Calculated properties

Al5NAs2Sb2 (space group Cm, No. 8), under an applied pressure of 1 GPa by r2SCAN meta-GGA -> reflectance at 589 nm 28.41 %, refractive index at 589 nm 3.264, extinction coefficient at 589 nm 0.236, refractive index at 193 nm 1.438, extinction coefficient at 193 nm 2.473
simple cubic BaBiO3, under an applied pressure of 4 GPa by WC -> volume 16.3 Å³/atom; vs expt.: BaBiO3 (C2/m) at ambient pressure: volume = 16.51 Å³/atom (diffraction)
YRuPO (space group P4/nmm, No. 129), (001)-plane biaxial strain: -0.5% by PBEsol+DMFT -> largest lasting moment of a d shell in the paramagnet 0.047 μB, largest instantaneous moment of a d shell 1.441 μB, mass enhancement of the quasiparticles 1.088
MgAg2SiTeSe3 (space group P1, No. 1) by vdW-DF-C09 (remark: doubtful: it includes the strain energy of another functional's geometry) -> energy relative to the Cm order with 67% unlike pairs -14.78 meV/atom
Sn2PtS6 (space group P-3m1, No. 164) by HSE06 hybrid DFT -> calculated band gap 1.61 eV
Cs4MoS4 (space group P-43m, No. 215) by AM05 -> volume 38.1 Å³/atom
GdCr2Ge2 (space group I4/mmm, No. 139), in the unit cell of NpCr2Ge2 by DFT (PBEsol) -> mean distance to the nearest neighbour 2.556 Å, mean distance from the Gd site to its 16 nearest neighbours 3.185 Å
Ti3Pt4Bi4 (space group I-42m, No. 121), +2% (100) biaxial strain, out-of-plane dimension fixed by r2SCAN meta-GGA -> calculated band gap 0.40 eV
VS2, 2D sheet by DFT (PBEsol) -> work function 5.51 eV
V2Ru (space group I4/mmm) by r2SCAN meta-GGA -> elastic Debye temperature 511.5 K
Ta3MoCo3Al (space group P-6m2, No. 187) by vdW-DF-C09 (remark: doubtful: it includes the strain energy of another functional's geometry) -> formation energy 0.14 eV/atom
TiPtTe4 (space group P2/m, No. 10) by vdW-DF-C09 -> density of states within about 0.2 eV of the Fermi level 0.601 states/eV per atom
Ga4SbSe3 (space group I4/mmm, No. 139) by MACE-MPA-0 (machine-learned potential) -> lowest optical phonon at the zone centre (negative if imaginary) -50.16 cm⁻¹
Cr3B4 (space group Immm, No. 71), -1.6% [001] uniaxial strain by r2SCAN meta-GGA -> longest distance from Cr to its first shell of neighbours 2.310 Å, mean transverse strain 0.374 %
MgZrIrAl (space group F-43m, No. 216) by r2SCAN meta-GGA -> volume 16.5 Å³/atom
L12 TiCo3 (space group Pm-3m), +1.5% biaxial strain in the (110) plane by MVS (remark: doubtful) -> density of states within about 0.2 eV of the Fermi level 0.952 states/eV per atom, mean Fermi velocity 2.495 10⁵ m/s, spin polarisation near the Fermi level -91.95 %, largest spin moment on one atom 1.304 μB
Sb3AsS3 (space group R-3m, No. 166) by DFT-LDA (remark: doubtful: it includes the strain energy of another functional's geometry) -> formation energy -0.25 eV/atom
NiRhPdGa (space group F-43m, No. 216) by DFT (PBEsol) -> elastic constant C12 199.2 GPa, elastic constant C44 117.8 GPa, largest spin moment on one atom 0.542 μB, Poisson's ratio (Hill average) 0.377
PtMoO4 (space group P-1, No. 2) by r2SCAN meta-GGA -> density 8.990 g/cm³, mean distance to the nearest neighbour 1.972 Å, lattice constant a 6.790 Å, lattice constant b 6.849 Å, lattice constant c 7.269 Å
ordered BaAu2SnSe0.5S2.5Te (space group P1, No. 1), in the unit cell of Ba2Ag4Sn2SeS5Te2 by r2SCAN meta-GGA -> calculated band gap 0.53 eV
ordered Mo1.5W1.5Si (space group R32, No. 155) by DFT (PBEsol) -> volume 14.5 Å³/atom
CoNi7B4 (space group Amm2), +2% uniaxial strain along [001], other dimensions held by DFT (PBEsol) -> density of states within about 0.4 eV of the Fermi level 0.742 states/eV per atom, spin polarisation near the Fermi level -7.03 %, largest spin moment on one atom 0.484 μB, energy relative to the unstrained cell 4.905 meV/atom, uniaxial stress, positive in tension 8.982 GPa
211 MAX phase Nb2AlC by PBEsol+DMFT -> largest lasting moment of a d shell in the paramagnet 0.038 μB, largest instantaneous moment of a d shell 1.695 μB, mass enhancement of the quasiparticles 1.080
Ni2Pd4Cu3In3 (space group P3m1, No. 156), under an applied pressure of 3 GPa by r2SCAN meta-GGA -> change in volume -1.875 %
BeMg6Te7 (space group R3, No. 146) by PET-OMAD-S (machine-learned potential) -> formation energy -0.74 eV/atom
RuPt8 (space group I4/mmm, No. 139) by TM -> density of states within about 0.2 eV of the Fermi level 1.773 states/eV per atom
Gd3In3Si (space group Imm2, No. 44) by r2SCAN meta-GGA -> calculated band gap 0.00 eV
Ag3CuSe2 (space group R32, No. 155), (11-20)-plane biaxial strain: -0.5% by PET-OMAD-S (machine-learned potential) -> volume 20.2 Å³/atom
LaZnSb (space group P63/mmc) by r2SCAN meta-GGA -> formation energy -0.84 eV/atom
Pd5Mn2Sb (space group I4/mmm, No. 139) by HSE06 hybrid DFT (remark: doubtful: it includes the strain energy of another functional's geometry) -> formation energy -0.64 eV/atom
TiMo2S4Te2 (space group P3m1, No. 156) by rev-vdW-DF2 -> volume 21.1 Å³/atom
AgCeCu2 (space group P63/mmc) by MACE-MPA-0 (machine-learned potential) -> lowest optical phonon at the zone centre (negative if imaginary) 50.86 cm⁻¹